CuGe2Sn3O6 (P4mm) by rSCAN → maximum spin magnetic moment on a single atom 0.105 μB
K2InMnF6 (Fm-3m) by PBE+U → maximum spin magnetic moment on a single atom 4.610 μB
Li4RuIrO6 (C2) by PBEsol → maximum spin magnetic moment on a single atom 1.609 μB
Eu2Co12Ni3Cd2 (R-3m) by PBE+U → maximum spin magnetic moment on a single atom 6.720 μB
LiPd2FeO4 (P4/nmm) by PBE+U → maximum spin magnetic moment on a single atom 4.170 μB
CuCr2Se4 (Fd-3m) by HSE03 → maximum spin magnetic moment on a single atom 2.866 μB [experiment: ordered moment 2.3179 μB (spinel, for Cr, 298 K, B site)]
TiMnO4 (Cmmm) by PBE → maximum spin magnetic moment on a single atom 2.435 μB, G_Hill 100.8 GPa, VRH Young's modulus 262.6 GPa
NiCO3 (R-3c) by PBE → maximum spin magnetic moment on a single atom 1.583 μB [experiment: ordered moment 1.9 μB (for Ni, at 4.5 K, by neutron diffraction, on a powder)]
Li2Eu2Fe15 (R-3m) by PBE+U → maximum spin magnetic moment on a single atom 6.730 μB
La2CoSiO6 (P4/mmm), on the lattice of La2CoTiO6 by PBEsol (remark: doubtful) → maximum spin magnetic moment on a single atom 1.590 μB
ZnNi3O4 (R-3m) by vdW-DF → maximum spin magnetic moment on a single atom 1.334 μB
NaCrO2 (C2/m) by PBEsol → maximum spin magnetic moment on a single atom 2.311 μB
Ni3AuAg2 (P-3m1), on the lattice of Ni3AuIn2 by PBE → maximum spin magnetic moment on a single atom 0.235 μB, direction-averaged Drude plasma frequency 4.066 eV, free-carrier plasma energy in the ab plane 3.902 eV, c-axis unscreened plasma energy 4.375 eV, directionally averaged resistivity–mean free path product 10.11 10⁻¹⁶ Ω m², basal-plane resistivity scaling figure of merit (ρ0λ) 10.54 10⁻¹⁶ Ω m²
HgMnSSe (P3m1) by WC (remark: not the ground state) → maximum spin magnetic moment on a single atom 4.484 μB
KRuHf2O6 (C2/m) by r2SCAN → maximum spin magnetic moment on a single atom 0.636 μB
α-FeSO4, -1.2% [100] uniaxial strain by PBE → maximum spin magnetic moment on a single atom 3.347 μB, elastic strain energy 0.466 meV atom⁻¹, uniaxial stress (tension positive) -1.205 GPa [experiment: unstrained FeSO4 (orthorhombic, Cmcm): ordered moment 4.1 μB (for Fe, 4.2 K)]